DFT results

monoclinic BaPd₂S₄ (space group P2₁/m), +1.6% equibiaxial strain in (001), other strain components zero
functional: r2SCAN
reciprocal of the direction-averaged inverse hole effective mass: 1.532 m0
strain energy: 4.334 meV atom⁻¹
average in-plane stress (tensile positive): 2.007 GPa

cubic Mn₃Si (space group Pm3̄n), at p = 4 GPa
functional: HISS
density of states N(E) averaged over approximately EF ± 0.2 eV: 0.341 states/eV per atom
spin polarization P close to the Fermi level: 7.66 %
highest spin moment of any atom: 4.117 μB
expt.: Mn3Si (Fm-3m): ordered moment = 1.72 μB (for Mn, the larger of two Mn sites' moments, at a low temperature, by neutron diffraction, on a single crystal)

rhombohedral BiY₂FeO₆ (space group R3)
functional: r2SCAN
remark: not the ground state
compression modulus: 138 GPa

rhombohedral Cr₆SnSi (space group R3̄)
functional: HSE06
density of states N(E) averaged over approximately EF ± 0.4 eV: 0.619 states/eV per atom

Mg2SnCdSe4 (space group C2/m)
functional: GW (G₀W₀@r2SCAN)
theoretical bandgap energy: 0.98 eV

hexagonal LuIn₃C₃ (space group P6₃/mmc)
functional: SG4
remark: doubtful: the gap is so narrow that the bands may be inverted
effective mass of electrons: 0.06 m0

TiSTe (space group P3m1), +1.2% biaxial strain in the (0001) plane
functional: HSE06+D3(BJ)
theoretical bandgap energy: 0.00 eV

tetragonal BaLaTi₂C₅ (space group P4/mmm)
functional: LDA
remark: doubtful: it includes the strain energy of another functional's geometry
formation enthalpy: 0.51 eV per atom

EuMg5 (space group F-43m)
functional: PBEsol
formation enthalpy: -0.03 eV per atom

PtPd3Te2Se6 (space group P1)
functional: PET-OMAD-S (machine-learned potential)
formation enthalpy: -0.35 eV per atom

higher manganese silicide Mn₄Si₇, ε_[001] = +1.6%, uniaxial
functional: PET-OMAD-S (machine-learned potential)
average volume per atom: 11.7 Å³ per atom
expt.: unstrained Mn4Si7 (P-4c2): volume = 12.16 Å³/atom (diffraction)

monoclinic Fe₃Ir₈ (space group C2/m)
functional: PBEsol
density of states N(E) averaged over approximately EF ± 0.4 eV: 1.058 states/eV per atom
spin polarization P close to the Fermi level: 1.11 %
VRH shear modulus G: 185.3 GPa
VRH-averaged elastic modulus E: 460.7 GPa
highest spin moment of any atom: 2.342 μB
Poisson's ratio (Hill): 0.243

monoclinic PtPdV₆Si₄ (space group Pm), ε_[010] = -2%, uniaxial
functional: r2SCAN
density of states N(E) averaged over approximately EF ± 0.4 eV: 0.688 states/eV per atom
strain energy: 2.172 meV atom⁻¹
uniaxial stress (+ tensile, − compressive): -2.172 GPa

Al4ZrHfO10 (space group Amm2)
functional: PBEsol
remark: doubtful
effective mass of electrons: 4.20 m0

cubic Sn₃P₄ (space group P4̄3m), at p = 2 GPa
functional: r2SCAN
average volume per atom: 24.3 Å³ per atom

triclinic MgIn₂SnAs₄ (space group P1)
functional: PET-MAD-S 1.6 (machine-learned potential)
transverse wave speed cT in a polycrystalline solid: 2.151 km s⁻¹
elastic Debye temperature θD: 235.4 K

rhombohedral SrAg₃ (space group R3̄m)
functional: r2SCAN+SOC
formation enthalpy: -0.18 eV per atom

rhombohedral Hf₂BiAs (space group R3̄m)
functional: PBEsol
lowest zone-center optical phonon frequency (negative if imaginary): 102.1 cm⁻¹

monoclinic Ge₃S₄Te₂ (space group C2/m)
functional: HSE06+D3(BJ)
density of states N(E) averaged over approximately EF ± 0.2 eV: 0.160 states/eV per atom

tetragonal Hf₄Fe₃Pt (space group P4/mmm)
functional: r2SCAN
remark: without LO-TO splitting
ω_max(Γ): 248 cm⁻¹

rhombohedral LiH₃N₃C₃Se₃Cl (space group R3m)
functional: r2SCAN
formation enthalpy: -0.16 eV per atom

triclinic C₁₂H₂₄N₂S₂ (space group P1̄), at p = 1.5 GPa
functional: rVV10
reciprocal of the direction-averaged inverse hole effective mass: 7.138 m0

monoclinic C₂H₁₂F₆N₆Ti (space group C2/m), biaxial ε∥ = -1.2%, (001) plane
functional: r2SCAN+rVV10
strain energy: 0.696 meV atom⁻¹
average in-plane stress (tensile positive): -0.993 GPa

triclinic LiSn₂Cl₅ (space group P1)
functional: r2SCAN
remark: doubtful
reciprocal of the direction-averaged inverse hole effective mass: 1.092 m0